DFT results

[PBEsol+DMFT] Ag1 Al5 Ba1 Ni1 (C2/m): largest lasting moment of a d shell in the paramagnet = 0.000 μB, largest instantaneous moment of a d shell = 0.941 μB, mass enhancement of the quasiparticles = 1.035
[PBEsol] Cu4 N12 O1 P6 (I-43m): volume = 11 Å³ per atom
[MACE-MPA-0 (machine-learned potential)] In1 Ni2 Pd1 Sb1 (P3m1), +1% isotropic strain within the (0001) plane: energy relative to the unstrained cell = 2.504 meV/atom, mean in-plane stress, positive in tension = 2.342 GPa
[PBEsol] Hg2 S5 Zn3 (R3m), under uniaxial strain of -2% in the [1-100] direction: calculated band gap = 0.5 eV
[HSE06+D3] Kr (P63/mmc), +1% uniaxial strain along [1-100]: lattice constant a = 4.317 Å, lattice constant c = 6.990 Å, density = 2.484 g/cm³, mean distance to the nearest neighbour = 4.273 Å, shortest distance from Kr to its first shell of neighbours = 4.273 Å, longest distance from Kr to its first shell of neighbours = 4.317 Å [expt.: Kr (P63/mmc): a = 4 Å (film, 26 K); unstrained Kr (fcc, Fm-3m): density = 3.07 g/cm³]
[HSE06+D3(BJ)] Al2 S2 Se3 Zn2 (P-3m1): calculated smallest direct gap = 1.742 eV, hole mass (harmonic mean over directions) = 0.501 m_e
[revTPSS] Hf1 Nb1 S3 Te1 (P3m1) (remark: doubtful): density of states within about 0.2 eV of the Fermi level = 0.551 states/eV per atom
[SevenNet-0 (machine-learned potential)] Hg1 Mg4 O5 (I4/m): bulk modulus = 150 GPa